Calculated properties

| Formula | Symmetry | Case | Functional | Remark | Result | experimental value |
|---|---|---|---|---|---|---|
| Ca2Bi | I4/mmm, tetragonal | - | GGA-PBEsol | - | mean atomic volume 32 Å^3/atom | volume = 30.71 Å³/atom (diffraction) |
| BiSbTe3 | - | sheet | r2SCAN+D4 | doubtful | electron affinity 4.1 eV | - |
| GeSc2Se2Te2 | - | sheet, two layers, parallel, Se over Ge | DFT-LDA | - | computed band-gap energy 0.0 eV | - |
| WS2 | - | sheet, two layers, turned 180°, S over S | PET-OMat-S+D3(BJ) (machine-learned potential) | - | bilayer binding energy 0.390 J/m^2 | - |
| ScGaAl2O6 | Cm, monoclinic | superlattice with 1/1 periodicity | MACE-MPA-0 (machine-learned potential) | - | E_form -3.0 eV per atom | - |
| KLiTaNbO6 | R3, rhombohedral | superlattice with 2/2 periodicity | r2SCAN+D3(BJ)-ATM | doubtful | directionally averaged hole effective mass (harmonic mean) 1.946 m₀ | - |
| Sn2Ge2SSe2Te | Pm, monoclinic | superlattice with 2/2 periodicity | PBE0 | - | computed band-gap energy 1.4 eV | - |
| Sb2SeTe2 | - | isolated sheet, bilayer, twist angle 180°, Se above subsurface Te | HSE06@PBE | - | computed Eg^dir 0.679 eV | - |
| Al2LaYO6 | R-3 | 2 + 2 superlattice | GGA-PBEsol | doubtful | directionally averaged hole effective mass (harmonic mean) 1.675 m₀ | - |
| CoPdNi | P3m1, trigonal | - | r2SCAN meta-GGA | - | total magnetic moment per atom 1.0 μB per atom | - |
| ordered Sn0.5Si0.5O2 | F-43m, cubic | - | GGA-PBEsol | - | G_VRH 22.19 GPa; Hill-averaged Young's modulus 62.36 GPa; elastic stiffness constant C11 124.3 GPa; elastic stiffness constant C12 101.9 GPa; elastic stiffness constant C44 34.98 GPa; maximum phonon frequency at Γ (simulation cell) 1080 cm^-1 | - |
| GaAs | - | - | PET-OMat-S+D3(BJ) (machine-learned potential) | - | mean atomic volume 23 Å^3/atom | volume = 22.59 Å³/atom (diffraction) |
| ordered BaTe0.5Se0.5 | P4/nmm, tetragonal | superlattice with 2/2 periodicity | GGA-PBEsol | - | mass per unit volume 5.133 g/cm3; ⟨dNN⟩ 3.297 Å; lattice parameter a 4.800 Å; cell parameter along the c axis 13.51 Å; avg. distance from Te to its 6 NNs 3.425 Å; avg. distance from Se to its 6 NNs 3.354 Å | - |
| TiSSe | - | isolated sheet, double layer, interlayer rotation 180°, Se–Se eclipsed across the interface | DFT-LDA | doubtful | work function Φ 5.7 eV | - |
| BiSbSeTe2 | - | isolated sheet | PBE+D3(BJ) | - | E_form -0.1 eV per atom | - |
| CsKNa2Au4 | Pmmm | 1 + 1 superlattice | GGA-PBE | - | compression modulus 18 GPa | - |